NaPO3 (P21/c): calculated and measured properties

Density
- calculated, DFT-r2SCAN: 2.81 g/cm³
- lab: 2.5 g/cm³ (Kurrol's salt, monoclinic, single crystal, pycnometry or flotation)
- lab: 2.54 g/cm³ (Kurrol's salt, monoclinic, single crystal, pycnometry or flotation)

Volume
- calculated, DFT-r2SCAN: 12.06 Å³/atom
- lab: 13.00 Å³/atom (diffraction)
- lab: 13.12 Å³/atom (diffraction)